DFT results

formula  space group  system  theory  calculated band gap [eV]  experiment
4H-ZnS  -  +0.5% biaxial strain in the (0001) plane  HSE06@PBE  3.6  unstrained ZnS (4H, P63mc): band gap 3.85 eV
MoWS₄  #187  +0.5% uniaxial strain along [0001]  DFT-r2SCAN  1.0  unstrained MoWS4 (alloy, P63/mmc): band gap 1.4 eV (photoluminescence at ambient conditions)
SiO2  I41/amd  -  GW (G₀W₀@PBE)  9.0  SiO2 (amorphous, fused silica): band gap 8.9 eV
CsBr  #221  on the lattice of CsI  optB88-vdW  3.7  unstrained CsBr (CsCl type, Pm-3m): band gap 7.3 eV (mostly low-temperature values)
reidite (ZrSiO4)  I41/a  +2% biaxial strain in the (100) plane, other dimensions held  PBE0@PBE  7.0  unstrained ZrSiO4 (body-centred tetragonal, I41/amd): band gap 6.5 eV (approximate experimental value)
Sr3Zr2HfO9  P-3m1  -  DFT-PBE  3.4  -
MgGePb₂N₄  #40  -  DFT (LDA)  0.0  -
HgZnTe₂  #123  -  DFT-r2SCAN  0.0  -
SnO  -  sheet, +2.4% uniaxial strain in its plane, at right angles to a shortest lattice vector  RPBE  2.9  -
Pb₄Au  #68  +3.6% shear strain between [100] and [001]  DFT-r2SCAN  0.0  -
Al₄GaYN₆  #8  +1.5% biaxial strain in the (100) plane  GLLB-SC  4.4  -
Pd₄PtCo₄Fe₃  #25  -  DFT-r2SCAN  0.0  -
BiSnNi₂  #187  -  revPBE  0.0  -
AlSmGe  #109  -  DFT (LDA)  0.0  -
Al₃PAs₂  #156  -0.5% biaxial strain in the (0001) plane  PBE0  2.8  -
spinel In₂CdO₄  -  -  HSE06@PBE  2.5  -